Computed values

trigonal AlAs₃BGa (P3m1, #156), point defect Si_Ga, substituted fraction x = 1/9 by PET-OMat-S (machine-learned potential) => ΔE_sub 0.57 eV
monoclinic ordered Mg₀.₅Cd₀.₅ClBr (Cm, #8), nanosheet, 1 layer thick by PBEsol+D3(BJ) (remark: doubtful) => ionization potential 7.40 eV
Cd2SSe (R3m), (11-20) surface, 4.2 Å film by DFT-PBE => ionization potential 5.80 eV
monoclinic AlCu₃In₂O₆ (C2/m, #12) by DFT-PBE (remark: doubtful) => harmonic average of the effective mass of holes over crystal directions 2.854 m_e
K5Cl3Br2 (Immm) by DFT-PBEsol (remark: doubtful) => harmonic average of the effective mass of holes over crystal directions 1.833 m_e
(010)-oriented orthorhombic ordered AlP₀.₆As₀.₄ surface (Imm2, #44), 9.8 Å thick by DFT (LDA) (remark: doubtful: it includes the strain energy of another functional's geometry) => specific surface energy 0.96 J/m2
tetragonal B₂Mo₃ (P4/mbm, #127), point defect Va_Mo⁰ (6-fold site), supercell size: 30 atoms by DFT-r2SCAN => density of states N(E) averaged over approximately EF ± 0.4 eV 0.474 states/eV per atom
cubic K3Sb (Fm-3m) by DFT (LDA) => a 8.190 Å, ρ_calc 2.890 g/cm³, average distance from each atom to its closest neighbor 3.546 Å, closest atom–atom distance 3.546 Å [experiment: a = 8.493 Å (powder), density 2.59 g/cm³ (cubic, BiF3 type, X-ray density)]
monoclinic HfS₄V (P2/c, #13) by PBE+D3(BJ) => a 5.622 Å, lattice constant b 6.847 Å, c 5.884 Å, ρ_calc 5.245 g/cm³, average distance from each atom to its closest neighbor 2.398 Å, lattice angle β of the conventional cell 90.56 °
(112̄0)-oriented trigonal silver gallium oxide surface (P3m1, #156), 9.4 Å thick by DFT-PBE => CBM depth below vacuum 5.61 eV
(112̄0)-oriented rhombohedral AlBN₂ surface (R3m, #160), 14.2 Å thick by DFT-r2SCAN (remark: doubtful: the cells may differ in a second way, such as a distortion that only some of them made, so their differences needn't come from the stated change) => CBM depth below vacuum 2.07 eV
SnSb2Te4 (R-3m), sheet, 2 layers by rev-vdW-DF2 (remark: doubtful) => cleavage energy Ecl 0.36 J/m2
trigonal AlAs₃GaIn (P3m1, #156), point defect Si_As (next to 1 Ga and 3 In), substituted fraction x = 1/12 by DFT-PBEsol => a 4.092 Å, c 10.14 Å, avg. dopant–NN distance (4 neighbors) 2.498 Å, relative change in volume per atom -0.465 %
GeSi5C5Sn (Cm), neutral C vacancy (site 3 of 3), 36-atom cell by DFT-PBEsol => mean outward displacement of first-shell atoms from the defect site 0.057 Å, maximum displacement of a host atom from its unrelaxed position 0.399 Å
silicon-III, point defect Hᵢ⁰, relative to the pure elements, supercell of 32 atoms by DFT-r2SCAN (remark: doubtful: it includes the strain energy of another functional's geometry) => energy of formation 0.81 eV
orthorhombic PdPtSi₂ (Pmc2₁, #26) by MACE-MPA-0 (machine-learned potential) => mean atomic volume 15.0 Å3/atom
Ge2BiSb3Te8 (P1), neutral Te vacancy (site 1 of 8), 28-atom cell by DFT-HSE06 => theoretical highest occupied to lowest unoccupied eigenvalue gap 0.000 eV
aluminum arsenide, point defect Va_Al⁰, supercell size: 32 atoms by DFT-r2SCAN (remark: doubtful: the moment doesn't fit the electron count, so bands are partly filled on this k-mesh) => total spin magnetic moment of the cell 1.889 μ_B, maximum site-projected spin moment 0.151 μ_B
(112̄0)-oriented trigonal AlAsIn₂P₂ surface (P3m1, #156), 8.3 Å thick by DFT-PBE => average distance from each atom to its closest neighbor 2.475 Å, geometric slab thickness excluding atomic radii 7.230 Å, closest atom–atom distance 2.337 Å
TiSSe (P3m1), sheet, 4 layers by DFT-PBE => density of states N(E) averaged over approximately EF ± 0.2 eV 0.241 states/eV per atom
ullmannite-type PdSbS (P213), (001) surface, 12.5 Å film by DFT-PBE => ionization potential 4.81 eV
Ni3RuSi8 (Pm-3m) by PET-OMat-S (machine-learned potential) => mean atomic volume 13.8 Å3/atom
monoclinic ordered InTe₀.₅Se₀.₅ (C2/m, #12) by rev-vdW-DF2 => electron effective mass 0.13 m_e
CdHgZnTe3 (P3m1), neutral Hg-on-Te antisite (next to 3 Hg and 1 Zn), under -2.4% of biaxial strain in the (0001) plane (on the ordered crystal's own axes), 24-atom cell by HSE06@PBE => theoretical max. energy gap near EF 0.822 eV, theoretical highest occupied to lowest unoccupied eigenvalue gap 0.822 eV